Calculated properties

| formula | symmetry | system | method | remark | result | experiment |
|---|---|---|---|---|---|---|
| D019 MoIr₃ | - | -1% (0001) biaxial strain | MS2 | doubtful: the average over energy may be far from the value at the Fermi level itself, and can even change the other way | D(E) averaged from about 0.2 eV below to about 0.2 eV above E_F 0.571 states/eV per atom | - |
| Ni2SiO4 | Fd-3m | at 10 GPa | PBEsol | - | V/N 8.8 Å³/atom | Ni2SiO4 (Fd-3m) at ambient pressure: volume 9.30 Å³/atom (293 K, diffraction) |
| KTlI₂ | R-3m, #166 | - | r2SCAN | - | reciprocal of the direction-averaged inverse hole effective mass 1.080 m_0 | - |
| TeSe | P1, #1 | -1% [100] uniaxial strain | revPBE0 | doubtful: the step to a band edge, which was taken from another method's bands, may not hold here | computed E_g 1.80 eV | unstrained Se0.5Te0.5 (alloy, P3121): optical gap 0.75 eV (approximate, nominal composition, optical absorption) |